Crystal; Symmetry; System; Theory; Remark; Result; expt.
fcc Mo; -; -; r2SCAN; -; "DOS near EF (about ±0.2 eV) 1.205 states/eV per atom; mean carrier speed at the Fermi energy 5.492 10⁵ m/s; ΔE vs. BCC 473.4 meV/atom"; -
TaSnSe₄; P-3m1; -; r2SCAN+rVV10; -; volume per atom 24 Å3/atom; -
CeOS; F-43m; -; AM05; -; directionally averaged hole effective mass (harmonic mean) 1.198 m₀; -
Cd₂AsBr; P3m1; -; r2SCAN+D3(BJ); doubtful: it includes the strain energy of another functional's geometry; formation enthalpy -0.4 eV/atom; -
rocksalt SrTe; -; -; HSEsol; -; calculated energy gap 2.3 eV; smallest direct gap = 3.6 eV (optical spectroscopy)
InAlO₃; R3c; -; PBE; -; CBM effective mass 0.29 m₀; -
HgSnSe₂; R-3m; -; MACE-MPA-0 (machine-learned potential); -; "C11 69.98 GPa; C12 45.01 GPa; C13 43.93 GPa; C33 69.32 GPa; C44 1.18 GPa"; -
Mg2TiGeO6; R3; +0.5% uniaxial strain along [0001]; MACE-MPA-0+D3(BJ) (machine-learned potential); -; "elastic strain energy 0.189 meV/atom; axial stress under uniaxial loading (tensile positive) 1.178 GPa"; -
BiSbSeTe₂; -; 2D sheet, +1% biaxial strain in its plane; PBE; -; frequency of the lowest Γ-point optical mode (negative values denote imaginary frequencies) 37.64 cm-1; -
VNbO4; Cmmm; -1.6% biaxial strain in the (001) plane; PET-OMat-S (machine-learned potential); -; "elastic strain energy 5.465 meV/atom; average in-plane normal stress (+ tensile, − compressive) -4.878 GPa"; -
IrO2; P42/mnm; +1.5% biaxial strain in the (110) plane, other dimensions held; PBE; -; "DOS near EF (about ±0.2 eV) 0.525 states/eV per atom; elastic strain energy 10.72 meV/atom; average in-plane normal stress (+ tensile, − compressive) 10.08 GPa"; -
ordered Mg₀.₂₅Cd₀.₅Zn₀.₂₅O; R3m; -; r2SCAN; -; "D_calc 5.603 g/cm^3; ⟨dNN⟩ 2.021 angstrom; lattice parameter along the a axis 3.373 angstrom; unit-cell parameter c 34.16 angstrom; average distance from the O site to its 4 nearest neighbors 2.095 angstrom"; -
ZrCu; P-6m2; -; r2SCAN; -; formation enthalpy 0.2 eV/atom; -
ordered Al₀.₅Ga₀.₅P₀.₅As₀.₂₅Sb₀.₂₅; Cm; -1.5% biaxial strain in the (100) plane, other dimensions held; GLLB-SC; -; calculated energy gap 1.1 eV; -
ordered Na₀.₅Li₀.₅Ta₀.₅Nb₀.₅O₃; R3; -; PBE; -; directionally averaged hole effective mass (harmonic mean) 2.436 m₀; -
Al₃SbP₂As₂; Fmm2; -; PBE; -; frequency of the lowest Γ-point optical mode (negative values denote imaginary frequencies) 50.36 cm-1; -